Calculated properties

Y2CH2 in P-3m1
functional: HSE06+D3
volume: 13.4 Å³ per atom
observed: volume 13.88 Å³/atom (diffraction)

Bi$_2$PoTe$_2$ in R$\bar{3}$m
functional: r2SCAN+D4
volume: 36.2 Å³ per atom

CsPd$_4$CdP$_2$ in P4/mmm
functional: DFT (r2SCAN)
volume: 22.4 Å³ per atom

YSiB$_3$O$_8$ in P2$_1$/c
functional: DFT (r2SCAN)
volume: 9.5 Å³ per atom

Li$_2$TiTeO$_6$ in R3
functional: DFT (r2SCAN)
volume: 9.8 Å³ per atom

RbHfF$_5$ in Cmcm
functional: DFT (r2SCAN)
volume: 18.7 Å³ per atom
observed: RbHfF5 (P21/c): volume 14.90 Å³/atom (diffraction)

NaSH in P6$_3$mc
functional: r2SCAN+rVV10
volume: 21.7 Å³ per atom

TlGeClF$_2$ in P2$_1$/m
functional: r2SCAN+rVV10
volume: 21.7 Å³ per atom

NbAu2 in Immm
functional: DFT (r2SCAN)
volume: 17.2 Å³ per atom
observed: NbAu2 (P6/mmm): volume 16.69 Å³/atom (diffraction)

NbSCl in R3m
functional: r2SCAN+D4
volume: 19.6 Å³ per atom

Y2Pd3Ge4 in Cmcm, no spin
functional: DFT (r2SCAN)
volume: 18.9 Å³ per atom

SiN in Pnnm
functional: DFT (r2SCAN)
volume: 12.5 Å³ per atom

HgI4 in P-4m2
functional: DFT (r2SCAN)
volume: 46.0 Å³ per atom

Cs$_2$PdF$_5$ in P4/mmm
functional: DFT (r2SCAN)
volume: 22.0 Å³ per atom

Sr$_3$NiC$_6$ in P6$_3$/m
functional: DFT (r2SCAN)
volume: 19.7 Å³ per atom

ScBeC in P$\bar{6}$m2
functional: DFT (r2SCAN)
volume: 10.2 Å³ per atom

NaGaCr$_2$O$_8$ in C2/m
functional: DFT (r2SCAN)
volume: 13.1 Å³ per atom

BaMgSi in Pnma
functional: r2SCAN+rVV10
volume: 27.4 Å³ per atom
observed: BaMgSi (P4/nmm): volume 27.88 Å³/atom (diffraction)

CsTaS$_3$ in Cmc2$_1$
functional: r2SCAN+rVV10
volume: 27.9 Å³ per atom

MgZr$_3$Fe$_8$ in R3m
functional: DFT (r2SCAN)
volume: 14.6 Å³ per atom

Y2TeO6 in P321
functional: hybrid DFT (HSE06)
volume: 13.6 Å³ per atom
observed: Y2TeO6 (P212121): volume 13.08 Å³/atom (293 K, diffraction)

Pd$_2$AgH$_2$ in P3m1
functional: DFT (r2SCAN)
volume: 11.0 Å³ per atom

LiCuO$_2$ in C2/m, nonmagnetic calculation
functional: r2SCAN+U
volume: 9.3 Å³ per atom

AcGa$_2$ in P6/mmm
functional: r2SCAN+rVV10
volume: 25.7 Å³ per atom